DFT results

PET-MAD-S 1.6 (machine-learned potential) run on tetragonal beryllium telluride (space group P42/mnm) finished: ΔE_f = -0.40 eV/atom
r2SCAN run on NaBaSF (space group P4/nmm), +1.2% uniaxial strain along [001] finished: wavenumber of the lowest-lying optical phonon at the Brillouin zone centre (negative if imaginary) = 70.32 1/cm, orientationally averaged electronic relative permittivity ε_r,∞ = 3.440, zero-frequency electronic refractive index (directional average) = 1.855, refractive index difference n_e − n_o = -0.065
PBEsol+DMFT run on rhombohedral bismuth chromite (space group R3c) finished: calculated band-gap energy = 2.42 eV [measured: BiCrO3 (monoclinic distorted perovskite, C2/c): band gap 1.4 eV (powder, soft X-ray emission and absorption)]
optB88-vdW run on tetragonal AsMnV (space group P4/nmm) finished: density of states within about 0.4 eV of the Fermi energy = 0.693 states/eV per atom, highest spin magnetic moment among all atomic sites = 3.309 Bohr magnetons
PBEsol run on In2Ge2ScGaTe6 (space group C2) finished: wavenumber of the lowest-lying optical phonon at the Brillouin zone centre (negative if imaginary) = -34.56 1/cm
TM run on tetragonal Au3PdSc2 (space group P4mm) finished: volume = 17.7 Å3/atom
PET-OMat-S (machine-learned potential) run on trigonal Al3NiTi2 (space group P3m1) finished: bulk elastic modulus = 99 GPa
rVV10 run on trigonal yttrium sulfide (space group P-3m1) finished: frequency of the highest optical mode at Γ in the computed cell = 301.4 1/cm